Simulation summary

compound  symmetry  system  observed  theory  remark  result
MgS  #186  under 6 GPa  MgS (Fm-3m) at ambient pressure: volume 17.61 Å³/atom (diffraction)  PBE  -  average volume per atom 22 Å³ per atom
EuCu$_{2}$GeS$_{4}$  #152  -  -  PBE+U  -  net magnetic moment μ 0.9 μB/atom
Zn$_{4}$SSe$_{2}$Te  #156  -  -  Stillinger-Weber (force field)  without LO-TO splitting  highest phonon wavenumber at q = 0 (without LO–TO splitting) 424 cm⁻¹
wurtzite ZnTe  P63mc  -  ZnTe (P63mc): band gap 2.3 eV (nanostructure, micro-photoluminescence of single nanowires at room temperature)  PBE+SOC  -  computed bandgap energy 1.1 eV